First-principles data

We ran PBE on orthorhombic AsCr and found that its unit-cell edge length a is 5.542 Å, its lattice parameter b is 3.638 Å and its unit-cell parameter c is 6.145 Å. Measurements on it find a = 3.49 Å (oP8, on the paper's own axes).

When AuCd-type MoPt is calculated with HSEsol, the unit-cell edge length a is 4.421 Å, the lattice parameter b is 2.693 Å and the unit-cell parameter c is 4.911 Å. When it is measured, a = 4.475, b = 2.729, c = 4.914 Å (on the paper's own axes).

We ran r2SCAN-L on orthorhombic Cl2Cr (Pnnm) and found that its unit-cell edge length a is 6.027 Å, its lattice parameter b is 6.776 Å and its unit-cell parameter c is 3.431 Å. Experiment gives it a = 6.621, b = 5.957, c = 3.48 Å (diffraction, on the paper's own axes).

When C15 Co2Hf (Fd-3m) is calculated with revTPSS, the unit-cell edge length a is 6.792 Å. In experiments on it, a = 6.896 Å (C15, 298 K).

We ran rev-vdW-DF2 on alpha-P4S3 and found that its unit-cell edge length a is 10.420 Å, its lattice parameter b is 9.530 Å and its unit-cell parameter c is 13.588 Å. As measured, it has a = 10.456, b = 9.548, c = 13.625 Å (diffraction, on the paper's own axes).

We ran optB88-vdW on monoclinic Ni3Ta and found that its unit-cell edge length a is 4.538 Å, its lattice parameter b is 5.118 Å, its unit-cell parameter c is 8.641 Å and its β is 100.77 deg. Experimentally, it has a = 4.532, b = 5.125, c = 8.632 Å (quoted cell, on the paper's own axes).

When monoclinic Bi4CsTe6 (C2/m) is calculated with r2SCAN0, the unit-cell edge length a is 52.337 Å, the lattice parameter b is 4.393 Å, the unit-cell parameter c is 14.713 Å and the β is 100.34 deg. As measured, it has a = 51.92, b = 4.402, c = 14.512 Å (single crystal, 293 K, single-crystal X-ray diffraction, on the paper's own axes).

We ran vdW-DF2 on orthorhombic Cl2Yb (Pbca) and found that its unit-cell edge length a is 6.847 Å, its lattice parameter b is 13.407 Å and its unit-cell parameter c is 7.064 Å. When it is measured, a = 6.7, b = 13.18, c = 6.96 Å (diffraction, on the paper's own axes).

We ran r2SCAN on hexagonal CGeV2 (P63/mmc) and found that its unit-cell edge length a is 3.001 Å and its unit-cell parameter c is 12.031 Å. Experimentally, it has a = 2.999, c = 12.242 Å (293 K, powder XRD).

We ran r2SCAN+D4 on CrOCl (Pmmn) and found that its unit-cell edge length a is 3.183 Å, its lattice parameter b is 3.851 Å and its unit-cell parameter c is 7.756 Å. When it is measured, a = 3.179 Å (on the paper's own axes).

When V5Si3 (I4/mcm) is calculated with BLYP, the unit-cell edge length a is 9.502 Å and the unit-cell parameter c is 4.796 Å. Experimentally, V5Si3 (I4/mcm) has a = 9.429, c = 4.756 Å (diffraction).

When tetragonal BNi2 (I4/mcm) is calculated with r2SCAN+D4, the unit-cell edge length a is 4.912 Å and the unit-cell parameter c is 4.199 Å. In the lab, it shows a = 4.991, c = 4.247 Å (C16).

We ran PBEsol on L12 LuPt3 (Pm-3m) and found that its unit-cell edge length a is 4.024 Å. When LuPt3 (Pm-3m) is measured, a = 4.027 Å (diffraction).

When Heusler InPd2Zr is calculated with r2SCAN+rVV10, the unit-cell edge length a is 6.555 Å. As measured, InPd2Zr (Fm-3m) has a = 6.553 Å (polycrystal, powder X-ray diffraction).

We ran PBE+D3 on hexagonal Pb3Y5 (P63/mcm) and found that its unit-cell edge length a is 8.974 Å and its unit-cell parameter c is 6.551 Å.

When antifluorite BBe2 is calculated with BLYP, the unit-cell edge length a is 4.586 Å. Measurements on it find a = 4.67 Å (cubic).

We ran HSE06+D3 on cubic NiSc (Pm-3m) and found that its unit-cell edge length a is 3.095 Å. In experiments on NiSc (Pm-3m), a = 3.171 Å (polycrystal, X-ray diffraction).

We ran B3LYP on CoSn-type PbRh and found that its unit-cell edge length a is 5.799 Å and its unit-cell parameter c is 4.523 Å. In the lab, PbRh (P6/mmm) shows a = 5.678, c = 4.428 Å (CoSn type, X-ray diffraction).

When tetragonal NdTe2 (P4/nmm) is calculated with rev-vdW-DF2, the unit-cell edge length a is 4.477 Å and the unit-cell parameter c is 9.127 Å. As measured, it has a = 4.377, c = 9.06 Å (Cu2Sb type).

We ran rev-vdW-DF2 on monoclinic H2Mg7O16Si4 (C2) and found that its unit-cell edge length a is 10.254 Å, its lattice parameter b is 11.666 Å, its unit-cell parameter c is 5.699 Å and its β is 126.47 deg.

We ran HSE06+D3 on zircon-type O4TbV and found that its unit-cell edge length a is 7.100 Å and its unit-cell parameter c is 6.246 Å. In experiments on it, a = 7.166, c = 6.317 Å (zircon, powder x-ray diffraction).

We ran MS2 on cubic Al20LaV2 (Fd-3m) and found that its unit-cell edge length a is 14.486 Å. As measured, Al20LaV2 (Fd-3m) has a = 14.623 Å (293 K, diffraction).

We ran HSE06+D3 on EuCd2P2 (P-3m1) and found that its unit-cell edge length a is 4.270 Å and its unit-cell parameter c is 7.024 Å. Measurements on it find a = 4.325, c = 7.177 Å (trigonal CaAl2Si2-type, 298 K, XRD).

We ran optB86b-vdW on monoclinic Br2Hg3Se2 (C2/m) and found that its unit-cell edge length a is 17.525 Å, its lattice parameter b is 9.329 Å, its unit-cell parameter c is 9.999 Å and its β is 90.60 deg. Experimentally, Br2Hg3Se2 (C2/m) has a = 17.529, b = 9.408, c = 9.775 Å (on the paper's own axes).